Calculated properties

Calculations on AuCu3-type YPt3 with PW91 yield a N(E) within ~0.2 eV of E_F of 0.688 states/eV per atom, a Fermi-surface average of v_F of 4.009 10⁵ m/s, a polycrystalline shear modulus in the Voigt-Reuss-Hill approximation of 70.83 GPa, a modulus of elasticity (Hill average) of 186.5 GPa, a C11 of 238.8 GPa and a C12 of 135.0 GPa.

Calculations on ScRe6Sn6 in P6/mmm (keeping the ScMn6Sn6 lattice) with r2SCAN yield a N(E) within ~0.4 eV of E_F of 0.756 states/eV per atom.

With PBE, we obtain for AgInMo2O8 in I-4 (at 5 GPa) a lattice parameter a of 5.107 Å, a length of lattice vector c of 11.15 Å, a calculated density of 6.198 g/cm³, an average nearest-neighbor distance of 1.888 Å, a minimum first-shell coordination distance d_min of O of 1.795 Å and a d_max from O to its first coordination shell of 1.795 Å.

Calculations on KLaTi2O6 in I-42m (+1.6% biaxial strain in the (001) plane) with PBEsol yield a calculated E_gap of 1.8 eV.

Calculations on In3Ga2P5 in R3m (-3% biaxial strain in the (0001) plane) with LDA yield an electron effective mass m* of 0.07 m_0.

Calculations on 4H-SiC ((10-10)-plane biaxial strain: +1%) with PBEsol yield a volume of 11 Å³/atom. When unstrained SiC (R3m) is measured, the volume is 10.36 Å³/atom (diffraction).

Calculations on GaAlSb2 in C2/m with revPBE (remark: doubtful: it includes the strain energy of another functional's geometry) yield a formation energy per atom of 0.0 eV atom⁻¹.

Calculations on Zn3P2O8 in C2/c with PET-OMat-S (machine-learned potential) yield a volume of 14 Å³/atom. Experiment gives it a volume of 12.80 Å³/atom (diffraction).

Calculations on ZrSi3C2Ge2 in P3m1 with rev-vdW-DF2 yield a calculated density of 4.588 g/cm³, an average nearest-neighbor distance of 2.087 Å, a lattice parameter a of 3.170 Å, a length of lattice vector c of 14.34 Å and an average distance from the Zr site to its first coordination shell of 2.398 Å.

Calculations on KBiZrTiO6 in Cm with PBE yield a hole effective mass (harmonic mean over directions) of 0.979 m_0.

Calculations on PbRuO3 in Imma with PBEsol yield a net magnetic moment μ of 0.2 μB per atom.

With PBE+D4, we obtain for CsLi2Sb in Fm-3m (remark: without LO-TO splitting) a maximum zone-center phonon frequency (no LO-TO splitting) of 191 cm-1.

Calculations on Zr2NbN3 in I4/mmm (ε_[001] = +0.5%, uniaxial) with PBE yield a volume of 12 Å³/atom.

With PBE, we obtain for B2 CoFe a volume of 12 Å³/atom. In the lab, it shows a volume of 11.66 Å³/atom (diffraction).

Calculations on hcp Zn in P63/mmc (+1% uniaxial strain along [0001]) with PBE yield a N(E) within ~0.2 eV of E_F of 0.194 states/eV per atom, a Fermi-surface average of v_F of 14.63 10⁵ m/s and a uniaxial stress σ (positive in tension) of 1.244 GPa.

Calculations on Cu2GaAlO4 in P-3m1 with PBE yield a bulk modulus K of 159 GPa.

Calculations on Pb2ZrHfO6 in Fm-3m with r2SCAN (remark: doubtful: it includes the strain energy of another functional's geometry) yield a formation energy per atom of -2.8 eV atom⁻¹.

Calculations on K2MgF4 in I4/mmm with PBEsol yield a C33 of 92.75 GPa, a C44 of 20.35 GPa, a VRH Poisson's ratio of 0.268, a polycrystalline longitudinal sound velocity of 5.535 km/s, a v_t (polycrystal) of 3.115 km/s and a θ_D from the mean sound velocity of 421.1 K.

With PBE, we obtain for MnPd3SiGe in Pnma a net magnetic moment μ of 0.6 μB per atom.

Calculations on Ti3C2Al MAX phase with LDA yield a N(E) within ~0.4 eV of E_F of 0.338 states/eV per atom.

With SevenNet-0+D3(BJ) (machine-learned potential), we obtain for LaBiGa2O6 in R3 (remark: without LO-TO splitting) a maximum zone-center phonon frequency (no LO-TO splitting) of 660 cm-1.

Calculations on Ba3S2Se in P-6m2 with PBEsol (remark: without LO-TO splitting) yield a maximum zone-center phonon frequency (no LO-TO splitting) of 242 cm-1.

Calculations on Cs2Ge2Cl3Br3 in P-4m2 (keeping the Cs2Sn2Cl3Br3 lattice) with PBE yield an average nearest-neighbor distance of 3.085 Å and a mean Ge-site bond distance (CN = 6) of 2.888 Å.

With r2SCAN, we obtain for HfZrNbN3 in Imm2 a N(E) within ~0.2 eV of E_F of 0.312 states/eV per atom.